Calculated properties

| Formula | Symmetry | System | experimental value | Method | Calculated band gap [eV] |
|---|---|---|---|---|---|
| MgCaS₂ | #123 | cell parameters taken from SrMgS₂ | - | HSE06 hybrid DFT | 2.70 |
| Ti₂ZrBa₃O₉ | #65 | uniaxial [100] strain of +1.6% | - | PW91 | 1.90 |
| VTaO₅ | #11 | pressurized to 3 GPa | - | r²SCAN+rVV10 | 1.86 |
| CoMnMoSc | #99 | - | - | DFT (PBE) | 0.00 |
| Hg₄SSeTe₂ | #111 | - | - | HSE06 hybrid DFT | 0.00 |
| Al₂GaN₃ | #156 | - | Al2GaN3 (alloy, P63mc): band gap 4.87 eV (film, optical transmittance and reflectance) | GW (G₀W₀@PBE) | 4.23 |
| AlGa₂PAs₂ | #8 | - | - | PBE0@PBE | 2.70 |
| CoKNaF₄ | #107 | - | - | vdW-DF | 0.00 |
| Nb3Mo3C4 | P4mm | - | - | LAK | 0.00 |
| AlGaPAs | #160 | - | - | GW (G₀W₀@PBEsol) | 2.05 |
| ReW₂NbS₈ | #25 | uniaxial [001] strain of +0.8% | - | DFT-LDA | 0.60 |
| wurtzite magnesia | - | -2% equibiaxial strain in (101̄0) | unstrained MgO (Fm-3m): band gap 8.0 eV (probably optical gap) | HSE06@PBE | 5.02 |